{"formula": "RbSmS2", "sg": "R-3m, No. 166", "xc": "r²SCAN+rVV10", "remark": "4f moments left out", "magnetic moment [μB/atom]": 0.00}
{"formula": "chalcopyrite LiInTe2", "xc": "r²SCAN+rVV10", "magnetic moment [μB/atom]": 0.00}
{"formula": "YPtGe", "sg": "Imm2", "xc": "DFT-r2SCAN", "magnetic moment [μB/atom]": 0.00}
{"formula": "LuOF", "sg": "F-43m, No. 216", "xc": "DFT-HSE06", "magnetic moment [μB/atom]": 0.00}
{"formula": "Mo(OH)3·H2O", "sg": "P1, No. 1", "xc": "r²SCAN+U+rVV10", "magnetic moment [μB/atom]": 0.00}
{"formula": "LiCoGe", "sg": "P4/nmm, No. 129", "xc": "DFT-r2SCAN", "magnetic moment [μB/atom]": 0.00}
{"formula": "Li3Ni4F18", "sg": "P321, No. 150", "xc": "r²SCAN+U", "magnetic moment [μB/atom]": 0.12}
{"formula": "CsCoCl4", "sg": "P21/c, No. 14", "xc": "r²SCAN+U+rVV10", "magnetic moment [μB/atom]": 0.33}
{"formula": "CaCO3", "sg": "P212121, No. 19", "xc": "DFT-PBE", "magnetic moment [μB/atom]": 0.00}
{"formula": "UCuAs2", "sg": "P4/nmm, No. 129", "xc": "DFT-r2SCAN", "magnetic moment [μB/atom]": 0.00, "experiment": "saturation moment per atom = 0.3175 μB (single crystal, magnetisation)"}
{"formula": "SrCoF6", "sg": "R-3m, No. 166", "xc": "PBE+U", "magnetic moment [μB/atom]": 0.00}
{"formula": "Zn6Sb5", "sg": "R-3c", "xc": "r²SCAN+rVV10", "magnetic moment [μB/atom]": 0.00}
{"formula": "Sc2Ga3", "sg": "Fdd2, No. 43", "xc": "DFT-r2SCAN", "magnetic moment [μB/atom]": 0.00}
{"formula": "K3Cu3As2", "sg": "R-3m, No. 166", "xc": "DFT-PBE", "magnetic moment [μB/atom]": 0.00}
{"formula": "Sc2TiB5", "sg": "Cmcm", "xc": "DFT-PBE", "magnetic moment [μB/atom]": 0.00}
{"formula": "NaAuF6", "sg": "R-3", "xc": "DFT-HSE06", "magnetic moment [μB/atom]": 0.00}